First-principles data

PET-OMat-S (machine-learned potential) gives fluorite-type NiSi2 an average volume per atom of 13.3 Å^3/atom. Experimentally, it has a volume of 13.17 Å³/atom (diffraction).
DFT-PBEsol predicts that A15 Ti3Au (-0.8% biaxial strain parallel to (001)) (remark: without LO-TO splitting) has a highest Γ-point phonon frequency of 321 1/cm.
DFT-PBEsol predicts that Ca1 Pd1 (space group Pm-3m) (using the CaHg cell parameters) (remark: doubtful) has a Fermi velocity averaged over the Fermi surface of 6.647 10⁵ m/s.
mBJ gives Cd2 In1 O5 Y1 (space group P6_3/mmc) an effective mass of electrons of 0.41 m_e.
AM05 predicts that Ge3 N2 P2 (space group Pm) (remark: doubtful: it includes the strain energy of another functional's geometry) has a ΔHf of 0.18 eV atom⁻¹.
revTPSS gives fcc Pd (at 6 GPa) an average volume per atom of 14.2 Å^3/atom. As measured, Pd (Fm-3m) at ambient pressure has a volume of 14.71 Å³/atom (diffraction).
DFT-PBEsol gives Hf1 Nb1 Si6 Ta1 (space group P2) a theoretical density of 7.723 g/cm3, an average nearest-neighbor distance of 2.590 Å, a cell parameter a of 4.806 Å, a lattice parameter b of 6.649 Å, a lattice parameter c of 4.809 Å and a β angle of the conventional unit cell of 119.7 °.
DFT-PBE gives wurtzite CuCl (space group P63mc) (-1.6% uniaxial strain along [1-100]) (remark: without LO-TO splitting) a highest Γ-point phonon frequency of 248 1/cm. Measurements on unstrained CuCl (F-43m) find a highest zone-centre phonon of 166 cm⁻¹ (4.2 K, inelastic neutron scattering).